Cd4OF6 (P42/nmc): theory against experiment

Lattice constant a. Calculations give 7.505 Å with DFT (r2SCAN) and 7.54 Å with hybrid DFT (HSE06). In the lab it is 7.499 Å (293 K, diffraction).

Volume. Calculations give 13.87 Å³/atom with DFT (r2SCAN). Measurements give 13.82 Å³/atom (293 K, diffraction).

Lattice constant c. Calculations give 5.443 Å with hybrid DFT (HSE06) and 5.417 Å with DFT (r2SCAN). In the lab it is 5.406 Å (293 K, diffraction).